We ran DFT (r2SCAN) on NiAs-type CrTe (space group P63/mmc) and found that its maximum magnetic moment on an individual atom is 3.86 μ_B, its volume magnetization μ0M is 0.98 T, its unsigned degree of spin polarisation at EF is 100 % and its energetic preference for ferromagnetism over the lowest-lying alternative ordering is 90 meV per magnetic atom. In experiments on it, the ordered moment is 2.45 μB (NiAs type, for Cr) and the saturation magnetisation is 0.31 T (NiAs type, 293 K).
We ran DFT (r2SCAN) on orthorhombic B6C (space group Cmcm) and found that its volume per atom is 7.7 A^3/atom. Experiment gives it a volume of 8.21 Å³/atom (diffraction).
When trigonal Sc4MgB4ON2 (space group P3m1) is calculated with DFT (r2SCAN), the modulus of rigidity is 135 GPa and the modulus of elasticity is 327 GPa.
We ran DFT (r2SCAN) on the (10-10) facet of trigonal MgBe7O8 (space group P3m1) and found that its E_surf is 1.22 J m⁻².